DFT results

| Formula | Symmetry | System | Method | Remark | Result | experimental value |
|---|---|---|---|---|---|---|
| (100) UAsTe surface | #129 | 6.1 Å film | PBEsol+SOC | - | E_vac − EF 3.82 eV | - |
| SrIrZnSn | R3m | (11-20) surface, 4.4 Å film | r2SCAN meta-GGA | doubtful | density of states within about 0.2 eV of the Fermi energy 0.422 states/eV per atom | - |
| CaTi2O4-type Fe₃O₄ | - | arsenic atom occupying an oxygen lattice site (As_O) (site 2 of 3), 1 in 24 | DFT (PBEsol) | doubtful: the cells may differ in a second way, such as a distortion that only some of them made, so their differences needn't come from the stated change | unit cell dimension a 2.711 Å; lattice constant b 9.968 Å; length of lattice vector c 9.963 Å; mean dopant-site bond length (CN = 4) 2.223 Å; relative variation of the volume per atom 2.992 % | - |
| IrCo₂Al | #123 | - | PBEsol+DMFT | - | largest persistent d-electron local moment in the paramagnet 0.314 Bohr magnetons; largest instantaneous d-electron local moment 1.464 Bohr magnetons; quasiparticle mass enhancement 1.454 | - |
| Rb₃RhF₆ | #2 | - | r2SCAN meta-GGA | - | unit cell dimension a 6.184 Å; lattice constant b 6.329 Å; length of lattice vector c 6.370 Å | - |
| Cr3Si-type V₃Pt | - | - | r2SCAN meta-GGA | - | unit cell dimension a 4.783 Å | a = 4.817 Å (X-ray powder diffraction) |
| 211 MAX phase Nb₂AlC | - | bromine atom occupying a carbon lattice site (Br_C), 1 in 8 | DFT (PBEsol) | - | density of states within about 0.4 eV of the Fermi energy 0.398 states/eV per atom | - |
| (112̄0) ordered In₀.₅Al₀.₅Sb surface | #160 | 11.2 Å film | HSE06@PBE | - | electron affinity 3.85 eV | - |
| (001) Sc₂InN₃ surface | #63 | 6.8 Å film | r2SCAN+D3(BJ)-ATM | - | valence band maximum below the vacuum level 4.25 eV | - |
| Mn3P | Cmcm | (001) surface, 6.9 Å film | HSE06 hybrid DFT | not the ground state | net magnetic moment μ 2.98 μ_B/atom | - |
| (001) BaSn₂O₃ surface | #74 | 15.4 Å film | DFT (PBEsol) | - | valence band maximum below the vacuum level 4.23 eV | - |
| M-GdTaO₄ | - | - | HSEsol | - | computed Eg 5.61 eV | - |
| LaPdCd | #157 | - | HSEsol | - | density of states within about 0.4 eV of the Fermi energy 0.589 states/eV per atom | - |
| A15 V3Sb | Pm-3n | Sn substituting for Sb, 1 in 8 | r2SCAN+D3(BJ)+SOC | - | substitutional energy 0.67 eV | - |
| Ti₃B₂ | #127 | neutral boron monovacancy (V_B), 30-atom cell | AM05 | - | density of states within about 0.4 eV of the Fermi energy 1.033 states/eV per atom | - |
| Ti3IrCo2 | P4/mmm | Pt substituting for Co, 1 in 8 | DFT (PBEsol) | doubtful | substitutional energy -0.78 eV | - |
| (010) Cd₃Zn₂S₃Te₂ surface | #8 | 4.2 Å film | HISS | - | electron affinity 3.08 eV | - |
| rutile HfO2 | P42/mnm | (001) surface, 6.4 Å film | MACE-MPA-0+D3(BJ) (machine-learned potential) | - | γ_surf 1.83 J/m^2 | - |
| CdSnO₃ | #161 | - | PBEsol+D3 | - | hole effective mass (harmonic mean over directions) 2.354 m_e | - |
| Ti₆C₅F | #12 | neutral titanium monovacancy (V_Ti) (site 1 of 2), 36-atom cell | r2SCAN meta-GGA | - | density of states within about 0.4 eV of the Fermi energy 0.253 states/eV per atom | - |
| Ta3Nb2Ge | Cmmm | - | r2SCAN meta-GGA | - | ΔHf -0.14 eV atom⁻¹ | - |
| (112̄0) LiBC surface | #194 | 5.5 Å film | DFT (PBEsol) | - | γ_surf 2.92 J/m^2 | - |
| (100) high-pressure UO₃ surface | - | 10.4 Å film | r2SCAN meta-GGA | - | valence band maximum below the vacuum level 7.25 eV | - |
| Sr₂ScSbO₆ | #12 | neutral oxygen monovacancy (V_O) (5-fold site), 30-atom cell | M11 | - | computed largest spacing between adjacent energy levels near the Fermi level 8.953 eV; computed E_gap (HOMO-LUMO) 8.953 eV | - |
| LaPtGa₂Al | #44 | - | BEEF-vdW | doubtful: it includes the strain energy of another functional's geometry | ΔHf -0.83 eV atom⁻¹ | - |
| D019 Ni₃Al | - | - | DFT (PBEsol) | - | density of states within about 0.2 eV of the Fermi energy 1.059 states/eV per atom; near-EF spin polarization -35.35 %; maximum site-projected spin moment 0.162 Bohr magnetons | Ni3Al (cubic Cu3Au type (L1_2), Pm-3m): ordered moment = 0.075 μB (for Ni, magnetisation) |
| ScGe2 | C2/c | Al substituting for Ge (site 2 of 3), 1 in 32 | r2SCAN+SOC | - | density of states within about 0.4 eV of the Fermi energy 0.389 states/eV per atom | - |
| Zr₃NiAuCuAl₃ | #143 | neutral aluminum monovacancy (V_Al), 27-atom cell | HISS+SOC | - | density of states within about 0.4 eV of the Fermi energy 0.397 states/eV per atom | - |
| orthorhombic perovskite CaHfO₃ | - | neutral hafnium monovacancy (V_Hf), 40-atom cell | r2SCAN meta-GGA | - | average outward relaxation of the first-neighbor shell around the defect 0.133 Å; max. displacement of host atoms 0.306 Å | - |
| Y₃PS₂ | #164 | - | DFT (PBEsol) | - | ΔHf -2.03 eV atom⁻¹ | - |
| TaRhNi₂ | #38 | neutral nickel monovacancy (V_Ni) (site 1 of 3), 32-atom cell, from the pure elements | HSE06 hybrid DFT | doubtful: it includes the strain energy of another functional's geometry | formation energy E_f 2.06 eV | - |
| (112̄0) CoNiCu₂ surface | #156 | 3.7 Å film | HSE06 hybrid DFT | doubtful: it includes the strain energy of another functional's geometry | γ_surf 1.54 J/m^2 | - |